Computed values

monoclinic CoMnSb2As2 (Pm) was studied in DFT (PBE), where its volume equals 18.8 Å3/atom. Within DFT (PBE), tetragonal VTa3S10 (P4mm) (at 3 GPa) is found to have a volume of 31.3 Å3/atom. orthorhombic nickel monosilicide (Pnma) (at 20 GPa) was studied in DFT (PBEsol), where its volume equals 10.8 Å3/atom. Measurements on NiSi (Pnma) at ambient pressure find a volume of 12.15 Å³/atom (diffraction). Within DFT (r2SCAN), tetragonal ordered Ta0.5Nb0.5C (P4/mmm) (at 10 GPa) is found to have a volume of 10.9 Å3/atom. CsGeBrI2 (Pmm2) was studied in PET-MAD-S 1.6 (machine-learned potential), where its volume equals 41.8 Å3/atom. Within DFT (PBE), monoclinic ordered PtGe0.125Si0.875 (Pm) ((001)-plane biaxial strain: +2.4%) is found to have a volume of 16.0 Å3/atom. Within DFT (PBEsol), In2AsSb (P-4m2) is found to have a volume of 31.4 Å3/atom. rhombohedral NiPtSi4 (R-3m) (at 2.5 GPa) was studied in PET-MAD-S 1.6 (machine-learned potential), where its volume equals 14.3 Å3/atom. w-BN (P63mc) (at 2 GPa) was studied in GFN1-xTB (tight binding), where its volume equals 5.9 Å3/atom. Experimentally, BN (F-43m) at ambient pressure has a volume of 5.91 Å³/atom (diffraction). Within DFT-LDA, orthorhombic WSnK2F12 (Cmmm) is found to have a volume of 15.5 Å3/atom. Within PET-OMat-S (machine-learned potential), tetragonal platinum silicide (PtSi) (P4/nmm) is found to have a volume of 14.9 Å3/atom. When PtSi (Pnma) is measured, the volume is 14.95 Å³/atom (diffraction). Within PBE+D3, rhombohedral ordered In0.5Ga0.5O (R3m) is found to have a volume of 15.5 Å3/atom.